Q: What does DFT (PBE) give for Te1 Tl1 (I4/mcm, no. 140) (+1% biaxial strain in the (100) plane)?
A: The V/N is 34.6 Å3/atom.
In the lab, unstrained Te1 Tl1 (I4/mcm) shows a volume of 32.37 Å³/atom (diffraction).